DFT results

Q: What does r2SCAN+rVV10 give for Ge2BiSbTe5 in R3m, #160?
A: The length of lattice vector a is 4.233 angstrom, the c is 54.09 angstrom, the density is 6.612 g/cm³ and the avg. NN distance rNN is 2.940 angstrom.

Q: What does r²SCAN give for BaMgSO in Cmcm, #63?
A: The formation energy from the elements is -2.49 eV per atom.

Q: What does HSE12s give for Co4GaAlSn2 in Pmmm, #47 (remark: doubtful)?
A: The volume is 16.9 Å^3/atom.

Q: What does rVV10 give for InGa3Te3S in P3m1, #156 (+2% equibiaxial strain in (0001), other strain components zero)?
A: The lowest ω_opt(Γ) (< 0 if imaginary) is 15.57 cm-1.

Q: What does r²SCAN give for In5AlSb5As in P3m1?
A: The formation energy from the elements is -0.25 eV per atom.

Q: What does PET-MAD-S 1.6 (machine-learned potential) give for α-LiAlO2 in R-3m?
A: The volume is 8.0 Å^3/atom.
Experiment gives LiAlO2 (P41212) a volume of 10.43 Å³/atom (345 K, diffraction).

Task: estimate the PBEsol result for Y5ScC4 in C2/m.
Answer: density of states within about 0.4 eV of the Fermi energy 0.472 states/eV per atom, polycrystalline shear modulus in the Voigt-Reuss-Hill approximation 29.30 GPa, Hill-averaged Young's modulus 75.48 GPa, Γ-point frequency of the computational cell's topmost phonon branch 570.5 cm-1, mixing energy relative to Y3C2 and Sc3C2 in the P-3m1 structure 26.33 meV atom⁻¹ and ν (Hill average) 0.288

Task: estimate the r2SCAN+SOC result for HfSi in Cmcm, #63.
Answer: density of states within about 0.2 eV of the Fermi energy 0.233 states/eV per atom and mean Fermi velocity ⟨vF⟩ 5.148 10⁵ m/s

Q: What does PBEsol give for Ti2NiAu in P4mm?
A: The density of states within about 0.2 eV of the Fermi energy is 0.763 states/eV per atom and the mean Fermi velocity ⟨vF⟩ is 2.883 10⁵ m/s.

Task: estimate the r²SCAN result for Li3Tl in Fm-3m, #225.
Answer: volume 18.3 Å^3/atom
Experimentally, it has a volume of 18.55 Å³/atom (diffraction).

Task: estimate the BEEF-vdW result for TiAgCu in I4mm (on the lattice of ZrAgCu).
Answer: magnetic moment 0.21 μ_B/atom

Q: What does LAK give for TiAl2 in Cmcm?
A: The formation energy from the elements is -0.38 eV per atom.

Q: What does PBEsol give for InAl5 in Pmmm, #47?
A: The volume is 17.8 Å^3/atom.

Q: What does PBEsol give for Ba2CdH6 in Fm-3m, #225?
A: The volume is 14.3 Å^3/atom.

Q: What does HSE06 give for Cd2Zn2SeS3 in C2?
A: The theoretical band gap is 2.34 eV.

Q: What does r2SCAN0 give for tetragonal SrHfO3?
A: The theoretical band gap is 6.78 eV.
As measured, SrHfO3 (cubic perovskite, Pm-3m) has a band gap of 6.1 eV.